Computed values

We ran GGA-PBEsol on the (11-20) surface of In5P3As2 (R3m) (4.2 Å film) and found that its theoretical band gap E$_g$ is 1.62 eV. Experiment gives In5P3As2 (alloy, F-43m) a band gap of 0.93 eV (film, 4 K, photoluminescence).